LiFe6Ge6 (P6/mmm): calculated and measured properties

Density: expt.: 7.21 g/cm³ (hexagonal, directly measured, not X-ray density) | calculated: r²SCAN 7.3 g/cm³
Volume: expt.: 13.64 Å³/atom (diffraction) | calculated: r²SCAN 13.6 Å³/atom